Within r²SCAN, monoclinic Ba$_2$BC$_3$N$_3$ [Cm, monoclinic] is found to have a formation energy of -0.5 eV/atom. tetragonal MnNi$_2$Mg$_2$F$_{10}$ [P4$_2$/mnm, tetragonal] was studied in r2SCAN+U (remark: the magnetic order is undecided), where its net magnetic moment equals 0.0 μB/atom. hexagonal Co$_{13}$Pr$_2$B$_4$ [P$\bar{6}$m2, hexagonal] was studied in GGA-PBE, where its bulk modulus equals 186 GPa. Within GGA-PBE, monoclinic Cd$_2$Be$_3$Si$_5$P$_{10}$ [C2, monoclinic] is found to have a volume of 19 Å³/atom. tetragonal AgTi [P4/nmm, tetragonal] was studied in r²SCAN, where its largest atomic moment equals 0.33 μB, its magnetisation equals 0.07 T, its size of the spin polarisation at Fermi level equals 23 % and its lead of parallel spins over the best other order equals 0.0 meV per magnetic atom. orthorhombic PtNa$_2$S$_2$ [Cmc2$_1$, orthorhombic] was studied in HSE06, where its theoretical least direct gap equals 2.82 eV, its density equals 5.02 g/cm³ and its energy above competing phases equals -41 meV/atom. Within r²SCAN, rhombohedral ScLi$_4$KS$_4$ [R3m, rhombohedral] is found to have a volume of 19 Å³/atom. Within an optimally tuned hybrid with spin-orbit coupling, orthorhombic AlLuO$_3$ [Pnma, orthorhombic] is found to have a theoretical band gap of 8.9 eV. orthorhombic Ni$_2$NaK$_3$As$_4$ [Pmmn, orthorhombic] was studied in r2SCAN+rVV10, where its net magnetic moment equals 0.0 μB/atom. MnVO2F4 [P1] was studied in r2SCAN+U (remark: the magnetic order is undecided), where its net magnetic moment equals 0.5 μB/atom. orthorhombic HgTl$_2$O$_2$ [Pnnm, orthorhombic] was studied in r2SCAN+rVV10, where its net magnetic moment equals 0.0 μB/atom. Within r2SCAN+rVV10, tetragonal HgTa$_2$As [P4/nmm, tetragonal] is found to have a volume of 20 Å³/atom. Be2B2O5 [Ccc2] was studied in evGW0 from r2SCAN, where its least direct gap by evGW0 equals 10.95 eV. monoclinic Ag$_2$Rb$_2$F$_{13}$ [C2, monoclinic] was studied in r²SCAN, where its volume equals 16 Å³/atom. Within r2SCAN+U, monoclinic FeGeO$_4$H [P2$_1$, monoclinic] is found to have a largest atomic moment of 3.94 μB, a magnetisation of 0.00 T and a lead of parallel spins over the best other order of -65.4 meV per magnetic atom. tetragonal Al$_8$NiFe$_4$ [I4/mmm, tetragonal] (double counting: fixed, kelvin: 600) was studied in PBEsol+DMFT at 600 K with a fixed double counting, paramagnetic, where its paramagnet's gap by DMFT equals 0.0 eV, its mass enhancement by DMFT equals 1.2, its electronic heat capacity coefficient γ by DMFT, per formula unit equals 5.8 mJ/(mol K²), its paramagnet's largest lasting local moment along one axis by DMFT equals 0.1 μB and its largest instantaneous local moment along one axis by DMFT equals 1.60 μB. hexagonal GaSBr [P6$_3$, hexagonal] was studied in GGA-PBE, where its density equals 2.72 g/cm³, its energy above competing phases equals -36 meV/atom and its cohesive energy equals 3.13 eV/atom. Within r²SCAN, B2 AlPd is found to have a formation energy of -0.9 eV/atom. Experimentally, AlPd (phase not stated) has a formation enthalpy of -39 kcal/mol, or -0.846 eV/atom (298 K). tetragonal Ba$_2$SbO$_4$ [I4/mmm, tetragonal] was studied in r2SCAN+rVV10, where its bulk modulus equals 110 GPa. Within r²SCAN, KAsF6 [R-3] is found to have a volume of 14 Å³/atom. In experiments on it, the volume is 14.17 Å³/atom (291 K, diffraction). rhombohedral Ti$_3$Mn$_2$MgO$_8$ [R$\bar{3}$m, rhombohedral] was studied in r²SCAN, where its net magnetic moment equals 0.0 μB/atom. Within r2SCAN+rVV10, tetragonal PdRb$_2$Cl$_4$ [I4/mmm, tetragonal] is found to have a formation energy of -1.6 eV/atom. cubic InPt [P2$_1$3, cubic] was studied in r²SCAN, where its volume equals 18 Å³/atom. rhombohedral Be$_2$W$_4$C$_5$ [R$\bar{3}$m, rhombohedral] was studied in r²SCAN, where its formation energy equals -0.2 eV/atom. Within G₀W₀@r2SCAN, orthorhombic SiO$_2$N [Fdd2, orthorhombic] is found to have a least direct gap by G0W0 from r2SCAN of 10.82 eV and an excess of the least direct gap over the band gap by G0W0 from r2SCAN of 0.00 eV. triclinic GdBO$_3$ [P$\bar{1}$, triclinic] was studied in r²SCAN, where its shear modulus equals 54 GPa and its Young's modulus equals 138 GPa. Within r²SCAN, orthorhombic FeMnSe$_2$ [Pccm, orthorhombic] is found to have a net magnetic moment of 0.0 μB/atom. K3VO4 [Pmn21] was studied in HSE06, where its theoretical band gap equals 5.4 eV. Within a test of r2SCAN's magnetic order (no splitting calculated), Li4CrO4 [Cmcm] is found to have a mean altermagnetic splitting in HSE06 of 0.000 eV. tetragonal Zn$_4$PtCaSi$_2$ [P4/mmm, tetragonal] was studied in r²SCAN, where its formation energy equals -0.4 eV/atom. rhombohedral Cr$_4$Mn$_3$As$_2$Te$_6$ [R$\bar{3}$m, rhombohedral] was studied in r2SCAN+rVV10, where its density equals 6.29 g/cm³, its energy above competing phases equals 100 meV/atom, its cohesive energy equals 3.49 eV/atom and its states at Fermi level equals 0.25 per eV per atom. Within r²SCAN, tetragonal CoK$_2$F$_5$ [P4/mmm, tetragonal] is found to have a volume of 16 Å³/atom.